CdZn5Se6 [P3m1] by DD-PBE0 -> theoretical energy gap 1.99 eV [lab value: CdZn5Se6 (alloy, F-43m): band gap 2.43 eV (295 K, free-exciton photoluminescence)]
Rb2CrCl4 [I4/mmm] by vdW-DF-cx -> theoretical energy gap 0.00 eV
MoRuNi2 [C2/m] by HSE06 -> theoretical energy gap 0.00 eV
MgP4 [P21/c], at 7.5 GPa by r2SCAN -> lattice parameter a 4.975 angstrom, cell length b 4.935 angstrom, cell parameter along the c axis 7.360 angstrom, density 2.761 g/cc, mean nearest-neighbour distance 2.223 angstrom, minimum first-shell distance around Mg 2.533 angstrom [lab value: MgP4 (CdP4 type, P21/c) at ambient pressure: density 2.56 g/cm³ (powder, directly measured density); MgP4 (P21/c): a = 5.144, b = 5.085, c = 7.526 Å (on the paper's own axes)]
CsNa2As [Fm-3m] by PBEsol -> lowest optical-branch frequency at the BZ center (negative for an imaginary mode) 61.51 cm-1, birefringence (n_e − n_o) 0.000
Ta2WZn [P4/mmm] by N12 -> average volume per atom 16.2 A^3/atom
TaRh3Zn2 [P4/mmm] by r²SCAN+SOC -> ΔH_f -0.56 eV atom⁻¹
In3Ga2Al2Sb7 [I-4m2] by HSE06 -> theoretical lowest direct band-gap energy E_dir 0.795 eV
CaLaPt2Zn2 [P-3m1], in the SrLaPt2Zn2 lattice by HSE06 -> lowest optical-branch frequency at the BZ center (negative for an imaginary mode) 47.41 cm-1
Fe2InB2 [Cmmm], in the Fe2AlB2 lattice by rMS-RPBEl -> theoretical energy gap 0.00 eV
LaNiCu2 [R3m] by vdW-DF-cx -> N(E) within ~0.2 eV of E_F 0.528 states/eV per atom, average Fermi velocity 3.680 10⁵ m/s
Sc6B2InSn [Fm-3m] by PET-OMAD-S (machine-learned potential) -> ΔH_f -0.54 eV atom⁻¹